Q: What does DFT-HSE06 give for GeSiC2 [R3m, no. 160]?
A: The calculated band gap is 1.13 eV.

Task: estimate the evGW0@PBEsol result for NaAlPb2O6 [R3, no. 146].
Answer: calculated band gap 1.63 eV

Task: estimate the optB86b-vdW result for Ba3Al3Ge2SbO14 [P321, no. 150].
Answer: calculated band gap 3.73 eV

Q: What does HSE03 give for Ni4Zn3Al [I4/mmm, no. 139] (under an applied pressure of 5 GPa)?
A: The calculated band gap is 0.00 eV.

Q: What does evGW0@PBEsol give for NaBiHf2O6 [Imm2] (+1% uniaxial strain along [001])?
A: The calculated band gap is 4.42 eV.

Task: estimate the HSE06+D3(BJ) result for ZrSn2Te6 [R-3, no. 148].
Answer: calculated band gap 0.00 eV

Task: estimate the DFT-HSE06 result for chalcopyrite GaAlN2 (biaxial ε_∥ = +0.8%, (100) plane).
Answer: calculated band gap 4.17 eV

Task: estimate the DFT-r2SCAN result for ZrTa5Pt2 [P-4m2] (on the lattice of TiTa5Pt2).
Answer: calculated band gap 0.00 eV

Q: What does DFT-HSE06 give for MgGa2S2Te2 [C2, no. 5]?
A: The calculated band gap is 2.41 eV.

Q: What does DFT-PBEsol give for Au2Pd2In [C2/m, no. 12]?
A: The calculated band gap is 0.00 eV.

Q: What does DFT-PBEsol give for Pt2In2B [Immm, no. 71]?
A: The calculated band gap is 0.00 eV.

Task: estimate the rVV10 result for MoZrSnSe6 [R3, no. 146].
Answer: calculated band gap 0.00 eV

Q: What does DFT-r2SCAN give for CrWN2 [Pmm2, no. 25]?
A: The calculated band gap is 0.00 eV.

Experimentally, Zn2GeO4 (R-3) has a band gap of 4.68 eV.
Task: estimate the HISS result for Zn2GeO4 (zinc germanate) [Imma, no. 74].
Answer: calculated band gap 4.40 eV

Task: estimate the DFT-HSE06 result for K4CdAs2 [R-3m, no. 166] (at the lattice parameters of K4CdP2).
Answer: calculated band gap 1.38 eV

In the lab, AgAlSe2 (I-42d) shows a band gap of 2.55 eV.
Q: What does DFT-HSE06 give for AgAlSe2 [P42/m]?
A: The calculated band gap is 3.41 eV.

Q: What does DFT-HSE06 give for α-bismuth ferrite?
A: The calculated band gap is 3.51 eV.

Q: What does DFT-HSE06 give for NbMo2Cu [Ama2, no. 40]?
A: The calculated band gap is 0.00 eV.

In the lab, Sc2Se3 (Fddd) shows a band gap of 2.13 eV.
Task: estimate the HSE06+D3 result for Sc2Se3 [R-3m].
Answer: calculated band gap 2.10 eV

Task: estimate the DFT-HSE06 result for LiAgPb2Br6 [R3, no. 146].
Answer: calculated band gap 3.99 eV

Measurements on unstrained HgTe (F-43m) find a band gap of 0 eV (a semimetal, at an unstated temperature).
Q: What does DFT-HSE06 give for HgTe (mercury telluride) [F-43m, no. 216] (+3% uniaxial deformation along [111])?
A: The calculated band gap is 0.00 eV.

Measurements on Ti2GeC (MAX phase) find a band gap of 0 eV (metallic, no gap).
Task: estimate the HSE12s result for Ti2GeC [R3m, no. 160].
Answer: calculated band gap 0.00 eV

Measurements on NbN (Fm-3m) find a band gap of 0 eV (a metal, no gap).
Task: estimate the SCAN result for delta′-niobium nitride.
Answer: calculated band gap 0.00 eV

In experiments on unstrained Au (Fm-3m), the band gap is 0 eV (a metal, no gap).
Q: What does HSE12s give for hcp gold (+0.5% uniaxial deformation along [11-20])?
A: The calculated band gap is 0.00 eV.